DFT results

Q: What does DFT (PBE) give for Ga$_5$AlAs$_6$ (No. 21) (+1% (001) biaxial strain) (remark: doubtful: the gap is so narrow that the bands may be inverted)?
A: The harmonic mean of the directional hole effective masses is 0.049 m_0.

As measured, ZnTe (F-43m) has a density of 5.636 g/cm³ (cubic, single crystal, 298 K) and a = 6.104 Å (300 K).
Task: estimate the DFT (LDA) result for ZnTe (F-43m).
Answer: crystallographic density D$_x$ 5.949 g/cm3, average nearest-neighbor distance ⟨d$_{NN}$⟩ 2.596 Å, unit-cell edge length a 5.995 Å and Zn-site bond length averaged over the 4 nearest neighbours 2.596 Å

Q: What does LDA (VWN) give for a sheet of In2SeS?
A: The calculated minimum direct band gap is 1.438 eV.

Task: estimate the DFT (PBE) result for ordered Ga$_{0.5}$Al$_{0.5}$Sb (No. 160) (+0.5% (0001) biaxial strain).
Answer: strain energy 0.442 meV per atom and average in-plane stress (tensile positive) 0.513 GPa

As measured, HfSiO4 (I41/amd) has a formation enthalpy of -2050 kJ/mol (powder, 298 K, drop solution calorimetry).
Q: What does MACE-MPA-0+D3(BJ) (machine-learned potential) give for hafnium silicate (HfSiO$_4$) (No. 36)?
A: The heat of formation is -3.15 eV atom⁻¹.

Q: What does DFT (r2SCAN) give for KMgBiH6 (P3m1)?
A: The V/N is 16.1 Å^3/atom.

Task: estimate the GFN1-xTB (tight binding) result for Ga$_6$N$_5$P (No. 156) (remark: without LO-TO splitting).
Answer: maximum zone-center phonon frequency (no LO-TO splitting) 471 cm⁻¹

Q: What does optB88-vdW give for 1T-TaSe2 (P-3m1)?
A: The lowest zone-centre optic mode frequency (negative when imaginary) is 143.3 cm⁻¹.

Experimentally, unstrained TaPbSe2 (P-6m2) has a volume of 23.96 Å³/atom (diffraction).
Q: What does DFT (r2SCAN) give for TaPbSe$_2$ (No. 187) (-1% axial strain in the [11$\bar{2}$0] direction)?
A: The V/N is 24.3 Å^3/atom.

Q: What does DFT (PBEsol) give for PtNiGe$_2$ (No. 26) (-3% axial strain along [001] at fixed cross-section)?
A: The average DOS within approximately ±0.2 eV of the Fermi level is 0.290 states/eV per atom, the strain energy is 11.26 meV per atom and the uniaxial stress (tension positive) is -8.322 GPa.

Task: estimate the DFT (PBEsol) result for ZnSnPAs (I212121) (+0.75% uniaxial strain along [001]).
Answer: V/N 23.6 Å^3/atom

Task: estimate the DFT (r2SCAN) result for ordered Ba$_{0.5}$Ca$_{0.5}$NbO$_3$ (No. 123).
Answer: V/N 13.3 Å^3/atom

Q: What does AM05 give for zirconium diselenide (ZrSe$_2$) (No. 225) (remark: doubtful)?
A: The average DOS within approximately ±0.2 eV of the Fermi level is 0.511 states/eV per atom.

Task: estimate the rigid-ion Morse (force field) result for ordered Zr$_{0.5}$Ti$_{0.5}$O$_2$ (No. 115) (under an applied pressure of 3 GPa).
Answer: V/N 11.0 Å^3/atom

Q: What does DFT (PBEsol) give for Pt2TiCu9 (P4/mmm)?
A: The crystallographic density D$_x$ is 11.20 g/cm3, the average nearest-neighbor distance ⟨d$_{NN}$⟩ is 2.592 Å, the unit-cell edge length a is 3.699 Å, the c-axis length is 10.94 Å and the Ti-site bond length averaged over the 12 nearest neighbours is 2.600 Å.

Task: estimate the PET-OMAD-S+D3(BJ) (machine-learned potential) result for CsKNiF6 (F-43m).
Answer: Voigt–Reuss–Hill shear modulus 8.07 GPa, isotropic Young's modulus in the Voigt–Reuss–Hill (VRH) scheme 21.50 GPa, C11 31.64 GPa, C12 16.06 GPa and C44 8.27 GPa